AM05 gives substitutional Bi on the Hf site (Bi_Hf) in Hf₂CN₄ [P3̄m1] (1 out of 8) (remark: doubtful: the moment doesn't fit the electron count, so bands are partly filled on this k-mesh) a computed largest gap near EF of 2.166 eV and a computed gap between the highest occupied and lowest unoccupied levels of 0.000 eV.

HSE06 hybrid DFT gives a neutral In interstitial in CaIn2PbCl6 [R3] (30-atom cell) (remark: doubtful) a computed largest gap near EF of 0.664 eV.

HSE06 hybrid DFT predicts that substitutional Sr on the Ba site (Sr_Ba) (12-fold site) in Ba₂Ta₂O₇ [Cmcm] (1 out of 8) has a computed largest gap near EF of 4.396 eV and a computed gap between the highest occupied and lowest unoccupied levels of 4.396 eV.

DFT (PBEsol) predicts that RbAgSe₃ [C2/c] has a computed largest gap near EF of 0.258 eV and a computed gap between the highest occupied and lowest unoccupied levels of 0.258 eV.

HISS gives a neutral P vacancy (V_P) (next to 2 Al and 2 In) in In₄AlP₃As₂ [Imm2] (30-atom simulation cell) a computed largest gap near EF of 1.150 eV and a computed gap between the highest occupied and lowest unoccupied levels of 0.000 eV.

As measured, undoped YInO3 (P63cm) has a band gap of 3.8 eV (powder, diffuse reflectance edge). DD-RSH-CAM gives Sb substituting for In in YInO3 [P63cm] (1 in 6) a computed largest gap near EF of 3.106 eV and a computed gap between the highest occupied and lowest unoccupied levels of 3.106 eV.

As measured, Cd0.25Zn0.75S (alloy, P63mc) has a band gap of 3.2 eV (film, optical absorption). r2SCAN meta-GGA predicts that substitutional Sb on the Zn site (Sb_Zn) (site 1 of 2) in CdZn₃S₄ [P4̄m2] (1 out of 12) has a computed largest gap near EF of 0.553 eV and a computed gap between the highest occupied and lowest unoccupied levels of 0.351 eV.

In experiments on undoped TiS3 (P21/m), the band gap is 1.07 eV (optical absorption). HISS gives substitutional Co on the Ti site (Co_Ti) in TiS₃ [P2₁/m] (Co doping level: 25%) a computed largest gap near EF of 0.765 eV, a computed gap between the highest occupied and lowest unoccupied levels of 0.765 eV, a total spin moment per cell of 1 μB and a largest atomic spin magnetic moment of 1.762 μB.

Experimentally, undoped Pb3O4 (red lead, P42/mbc) has a band gap of 2.25 eV. r2SCAN meta-GGA gives Se substituting for O (site 1 of 2) in Pb3O4 [P42/mbc] (1 in 16) a computed largest gap near EF of 1.491 eV and a computed gap between the highest occupied and lowest unoccupied levels of 1.491 eV.

r²SCAN0 predicts that substitutional I on the Cl site (I_Cl) (next to 1 Ag) in double perovskite Cs₂AgAuCl₆ [I4/mmm] (1 out of 24) (remark: doubtful) has a computed largest gap near EF of 2.178 eV.

r2SCAN meta-GGA gives a neutral Ge vacancy (V_Ge) (site 1 of 2) in Ge₃Si₃N₈ [P3] (28-atom simulation cell) a computed largest gap near EF of 2.234 eV and a computed gap between the highest occupied and lowest unoccupied levels of 0.225 eV.

HSE06 hybrid DFT gives substitutional Si on the Al site (Si_Al) (site 2 of 2) in Sc₅Al₃N₈ [P4mm] (Si doping level: 16.7%) a computed largest gap near EF of 1.357 eV and a computed gap between the highest occupied and lowest unoccupied levels of 0.000 eV.

evGW0@r²SCAN predicts that a neutral B vacancy (V_B) in dolomite-type CaB₂SnO₆ (40-atom simulation cell) (remark: doubtful) has a computed largest gap near EF of 3.145 eV.

In the lab, undoped MgSiO3 (enstatite, Pbca) shows a band gap of 8.8 eV (300 K, normal-incidence specular reflectance). HSE06 hybrid DFT gives Co substituting for Mg in akimotoite (MgSiO3) [R-3] (1 in 8) a computed largest gap near EF of 4.989 eV, a computed gap between the highest occupied and lowest unoccupied levels of 4.989 eV, a total spin moment per cell of 3 μB and a largest atomic spin magnetic moment of 2.652 μB.

Measurements on SiO2 (quartz, P3121) find a band gap of 9.0 eV (approximate). HISS predicts that alpha-cristobalite SiO2 [P41212] has a computed largest gap near EF of 8.558 eV and a computed gap between the highest occupied and lowest unoccupied levels of 8.558 eV.

When undoped MgGeP2 (sphalerite, F-43m) is measured, the band gap is 2.0 eV. DSH gives Nb substituting for Ge in MgGeP2 [I-42d] (1 in 8) (remark: doubtful) a computed largest gap near EF of 1.282 eV.

PBEsol+D3 predicts that Zn₃SSeTe [Pm] has a computed largest gap near EF of 0.860 eV and a computed gap between the highest occupied and lowest unoccupied levels of 0.860 eV.

HSE06 hybrid DFT predicts that a neutral O interstitial in BaMg2Sb2 [C2/c] (40-atom cell) has a computed largest gap near EF of 1.475 eV and a computed gap between the highest occupied and lowest unoccupied levels of 1.475 eV.

HSE06 hybrid DFT gives SnGe5Se5Te [P3m1] a computed largest gap near EF of 0.598 eV and a computed gap between the highest occupied and lowest unoccupied levels of 0.598 eV.

DD-PBE0 gives a neutral Cl-on-Br antisite defect (Cl_Br) (1-fold site) in Rb₂ZrClBr₅ [I4mm] (36-atom simulation cell) a computed largest gap near EF of 5.083 eV and a computed gap between the highest occupied and lowest unoccupied levels of 5.083 eV.

r²SCAN+D3(BJ) predicts that NaMgSO4F [C2/c] has a computed largest gap near EF of 6.771 eV and a computed gap between the highest occupied and lowest unoccupied levels of 6.771 eV.

HSE06 hybrid DFT gives a neutral Sb vacancy (site 1 of 2) in B2PSb [R3m] (32-atom cell) a computed largest gap near EF of 0.531 eV, a computed gap between the highest occupied and lowest unoccupied levels of 0.531 eV, a total spin moment per cell of 1 μB and a largest atomic spin magnetic moment of 0.350 μB.

PBEsol0 gives Mg₂FeH₆ [Fm3̄m] a computed largest gap near EF of 4.901 eV and a computed gap between the highest occupied and lowest unoccupied levels of 4.901 eV.

TASK gives substitutional Cd on the Fe site (Cd_Fe) in Bi₂FeAlO₆ [R3̄] (1 out of 4) (remark: not the ground state) a computed largest gap near EF of 1.894 eV and a computed gap between the highest occupied and lowest unoccupied levels of 0.000 eV.